First-principles data

r²SCAN+D3(BJ) predicts that HgMg2S2Se in P3m1 (remark: doubtful: it includes the strain energy of another functional's geometry) has a formation energy from the elements of -1.1 eV atom⁻¹.
DFT (LDA) gives hexagonal Y₂ScAlO₆ in P-6m2, #187 (-0.5% (0001) biaxial strain) a theoretical minimum direct energy gap of 3.053 eV.
HSE06@PBE predicts that 3C-SiC in F-43m (-1.5% uniaxial strain along [001]) has a theoretical minimum direct energy gap of 5.730 eV. In experiments on unstrained SiC (cubic, F-43m), the smallest direct gap is 6.0 eV (300 K).
DFT (LDA) predicts that orthorhombic WCrGe₂Si₂ in Amm2, #38 has a formation energy from the elements of -0.2 eV atom⁻¹.
DFT-PBE gives tetragonal Ti₃NbN₄ in P4/mmm, #123 a near-Fermi-level density of states (DOS, window half-width ≈ 0.2 eV) of 0.428 states/eV per atom.
DFT-PBEsol predicts that rhombohedral ScAlO₃ in R32, #155 (+0.5% uniaxial strain parallel to [0001]) has an average transverse strain of -0.117 %.
HSE06@PBE gives Ga3AlO6 in Cm (-0.75% uniaxial strain along [001]) a theoretical energy gap of 4.2 eV. When Al0.5Ga1.5O3 (alloy, monoclinic beta, C2/m) is measured, the band gap is 5.15 eV (film, XPS energy loss onset).
HSE03 gives cubic KNbO₃ (uniaxial ε_[111] = +2.4%, ε⊥ = 0) a theoretical energy gap of 2.4 eV.
DFT (LDA) predicts that tetragonal PbSnTi₂O₆ in P4/mmm, #123 has a theoretical energy gap of 1.2 eV.
PBE+D3(BJ) gives SnMgO2 in P4mm (at 2 GPa) a mean atomic volume of 16 Å^3/atom.
DFT-PBEsol gives monoclinic Ti₂Nb₃N₅ in C2/m, #12 (-1% uniaxial strain parallel to [100]) a near-Fermi-level density of states (DOS, window half-width ≈ 0.2 eV) of 0.429 states/eV per atom, a strain energy Es of 1.023 meV/atom and a longitudinal stress in uniaxial tension (+) or compression (−) of -3.096 GPa.
GW (G₀W₀@PBE) predicts that Al2SeS in R3m has a theoretical energy gap of 2.2 eV.
PET-OMat-S (machine-learned potential) predicts that kotulskite (PdTe) in P6₃/mmc, #194 has a lowest ω_opt(Γ) (< 0 if imaginary) of 68.02 cm⁻¹.
TPSS gives B2 RuTa a formation energy from the elements of -0.3 eV atom⁻¹.
DFT-PBEsol gives tetragonal Sr₂HfTiO₆ in P4/mmm, #123 (+1% uniaxial strain parallel to [100]) a harmonic mean of the directional hole effective masses of 1.211 m_e, a strain energy Es of 0.945 meV/atom and a longitudinal stress in uniaxial tension (+) or compression (−) of 2.592 GPa.
DFT-PBEsol gives Y2GaAlO6 in R3 a formation energy from the elements of -3.0 eV atom⁻¹.